When V2Ru3In (space group P4/mmm) is calculated with HSE06, the volume is 14.4 Å³ per atom.
When In₃BN₂P₂ (space group P3m1) is calculated with r2SCAN+D3(BJ), the volume is 16.9 Å³ per atom.
We ran BEEF-vdW on BiSbSeTe2 (space group P2/m) (+1.5% uniaxial strain along [010]) and found that its volume is 34.4 Å³ per atom.
When the calcium magnesium selenide CaMg₅Se₆ (space group C2/m) is calculated with SevenNet-l3i5+D3(BJ) (machine-learned potential), the volume is 20.9 Å³ per atom.
When the Mg-Zr-Pd-Ag compound MgZrPdAg (space group F4̄3m) is calculated with PBEsol, the volume is 17.7 Å³ per atom.
When the Nb-Co compound Nb₂Co (space group I4/mcm) is calculated with HSE06, the volume is 15.2 Å³ per atom.
When YBi₃O₄Se₂ (space group Amm2) (-0.5% (001) biaxial strain) is calculated with r2SCAN+rVV10, the volume is 17.9 Å³ per atom.
When In₂Sc₃P₄N (space group Cm) is calculated with PET-OMAD-S (machine-learned potential), the volume is 18.4 Å³ per atom.
We ran PET-OMat-S (machine-learned potential) on the magnesium platinum zinc germanide Mg₄PtZnGe₂ (space group P6̄m2) and found that its volume is 18.7 Å³ per atom.
We ran HSE06 on ordered PbSe₀.₈Te₀.₂ (space group R3̄m) (at 2 gigapascals) and found that its volume is 29.2 Å³ per atom.
When V5Co (space group Cmmm) is calculated with LDA, the volume is 12.0 Å³ per atom.
Measurements on CuGaO2 (R-3m) at ambient pressure find a volume of 11.32 Å³/atom (diffraction). We ran PBEsol+D3 on delafossite CuGaO₂ (space group R3̄m) (at 10 gigapascals) and found that its volume is 10.3 Å³ per atom.